First-principles data

orthorhombic BaRh₃Ge₂ (No. 74), neutral rhodium vacancy (V_Rh) (site 1 of 2), 36-atom cell | PBEsol | mean outward shift of the defect site's first shell of neighbours 0.006 Å | largest shift of a host atom 0.111 Å
D024 TiPt₃ (No. 194), copper-for-titanium substitution (Cu_Ti) (site 2 of 2), 1 in 8 | r2SCAN | lattice constant a 5.539 Å | lattice constant c 9.023 Å | mean distance from the doped site to its 12 nearest neighbours 2.774 Å | change in volume per atom -0.605 %
orthorhombic In₂Al₃P₃As₂ (No. 44) | HSE06 | volume 23.4 Å³/atom
rhombohedral SrAg₂Zn (No. 160) | PBEsol | theoretical band gap 0.00 eV
tetragonal TiTaRu₆ (No. 123) | TM | density of states within about 0.4 eV of the Fermi level 1.154 states/eV per atom
monoclinic MnPtSe₄ (No. 12), free-standing 2D crystal, 1 layer | HSE06 (remark: not the ground state) | electron affinity 5.24 eV
WPt (Amm2), neutral W vacancy (next to 8 Pt and 4 W), 36-atom cell, Pt-rich | PET-OMAD-S (machine-learned potential) | formation energy 2.20 eV
trigonal FePd₂O₆ (No. 162), free-standing 2D crystal, 2 layers | r2SCAN+rVV10 (remark: doubtful) | cleavage energy 0.47 J/m2
rhombohedral AuCrTe₂ (101̄0) surface (No. 166), 10.3 Å film | PBEsol | net magnetic moment 0.79 μB/atom
Pd4SeS7 (P3m1) | LDA | density of states within about 0.4 eV of the Fermi level 0.350 states/eV per atom
Nb5Si3 (Fmmm), V substituting for Si (10-fold site), 1 in 12 | HSE06 | substitution energy 3.16 eV
tetragonal V₅Al₄ (110) surface (No. 139), 18.4 Å film | HSE06 | density of states within about 0.2 eV of the Fermi level 0.439 states/eV per atom
monoclinic RhCo₃PtAg (No. 8), copper-for-silver substitution (Cu_Ag), 1 in 6 | PBEsol | density of states within about 0.4 eV of the Fermi level 1.165 states/eV per atom | spin polarisation near the Fermi level -56.06 % | net spin moment of the cell 38.64 μB | largest spin moment on one atom 1.892 μB
tetragonal YIr₂GaSi (No. 129) | r2SCAN+SOC | formation energy -1.03 eV/atom
FeCo4 (I4/m), (110) surface, 13.2 Å film | r2SCAN | mean distance to the nearest neighbour 2.395 Å | distance between the film's outermost nuclei 12.25 Å | shortest distance between two atoms 2.327 Å
rhombohedral ordered In₀.₂₅Al₀.₇₅Sb (112̄0) surface (No. 160), 11.1 Å film | r2SCAN | surface energy 0.57 J/m2
monoclinic BiSbSe₃ (No. 8) | r2SCAN+D3(BJ) | volume 28.6 Å³/atom
monoclinic FeBi₂F₈ (010) surface (No. 12), 7.3 Å film | r2SCAN | ionization energy 4.14 eV
Rb2KCu3AsP (R3m) | HSE12 (remark: doubtful: it includes the strain energy of another functional's geometry) | energy of mixing from Rb2KCu3As2 and Rb2KCu3P2 in the R-3m structure -0.002 meV/atom
Sb₂Se₃, tellurium-for-selenium substitution (Te_Se) (site 1 of 2) in a sheet, 1 in 18 | PET-OMat-S (machine-learned potential) | substitution energy 0.34 eV
tetragonal CaZr₄Zn₅ (101) surface (No. 123), 9.9 Å film | GAM (remark: doubtful: it includes the strain energy of another functional's geometry) | surface energy 1.82 J/m2
Ba3Y4O9 (R3), Au substituting for Y (site 2 of 4), 1 in 8 | GW (G0W0@r2SCAN) (remark: doubtful: the cell's symmetry or starting geometry may have kept it from a lower structure) | theoretical widest gap near the Fermi level 2.038 eV | theoretical gap between filled and empty levels 2.038 eV; vs experimental value: undoped Ba3Y4O9 (R3): band gap 5.59 eV (powder, diffuse reflectance)
Y4InSe3 (I4/mmm) | HSE06 | density of states within about 0.4 eV of the Fermi level 0.259 states/eV per atom
orthorhombic TiV₂C (010) surface (No. 63), 8.6 Å film | rMS-RPBEl | work function 3.73 eV